Formula & Symmetry & System & Theory & Remark & Result & measured \\
\hline
AlVTe$_2$O$_8$ & P2$_1$/c, no. 14 & - & r2SCANh & - & calculated band-gap energy 3.90 eV & band gap 2.9 eV (UV-vis diffuse reflectance) \\
SmPd2Al3 & P6/mmm & - & r2SCAN+D3 & - & enthalpy of formation -0.90 eV atom⁻¹ & - \\
kosmochlor (NaCrSi$_2$O$_6$) & - & - & B3LYP & - & magnetic moment 0.30 μB/atom & - \\
celestine (SrSO4) & Pnma & - & revPBE & - & high-frequency dielectric constant 2.69 & - \\
pyrochlore ytterbium dititanate & - & - & PBE+D3 & - & calculated band-gap energy 0.00 eV & - \\
lithium metagermanate & Cmc2$_1$, no. 36 & - & PBEsol & - & elastic constant C$_{33}$ 127 GPa; elastic constant C$_{44}$ 51.4 GPa; elastic constant C$_{66}$ 35.2 GPa & - \\
zinc-blende InSb & F-43m & - & LDA & without LO-TO splitting & highest phonon wavenumber at q = 0 (without LO–TO splitting) 178 cm-1 & highest zone-centre phonon 179.6 cm⁻¹ (zincblende, 300 K, polarized micro-Raman) \\
Mo2C & Pbcn & - & vdW-DF2 & - & volume per atom 13.3 Å³ per atom & - \\
Mo$_5$Ge$_3$ & P6$_3$/mcm, no. 193 & - & PBEsol & - & magnetic moment 0.00 μB/atom & - \\
T′-phase neodymium copper oxide & - & - & r2SCAN+D4 & - & unit cell dimension a 3.941 angstrom; unit-cell parameter c 12.230 angstrom & a = 3.94 Å \\
rhombohedral tetraboron carbide & - & - & r2SCANh & of the electrons alone, at long wavelengths & refractive index (RI) 2.72; Δn 0.265 & refractive index 3.231 (trigonal, at 589 nm) \\
orthorhombic indium orthovanadate & - & - & PBE+D3 & - & aggregate shear modulus 41.3 GPa; Young's modulus (isotropic average) 106 GPa; polycrystalline Poisson's ratio ν 0.278; elastic constant C$_{11}$ 197 GPa; elastic constant C$_{12}$ 61.9 GPa; elastic constant C$_{13}$ 69.8 GPa & - \\
h-yttrium manganate & P6$_3$cm, no. 185 & - & revPBE & - & volume per atom 12.8 Å³ per atom & volume 12.52 Å³/atom (200 K, diffraction) \\
rock-salt lithium fluoride & - & - & vdW-DF3-opt2 & - & longitudinal wave velocity v$_l$ 7.38 km s⁻¹; transverse acoustic velocity 4.50 km s⁻¹; Θ$_D$ 734 K & longitudinal speed of sound 7.323 km/s (isotropic speed), transverse speed of sound 4.29 km/s (298 K), Debye temperature 730 K (calorimetric, near 0 K, from T^3 law) \\
NaCl-type samarium(II) sulfide & - & 4f states included as valence states & PBE & - & unit cell dimension a 5.812 angstrom & a = 5.97 Å (rock salt, semiconducting state) \\
cubic scandium(III) fluoride & - & - & HSEsol & - & calculated band-gap energy 8.85 eV & - \\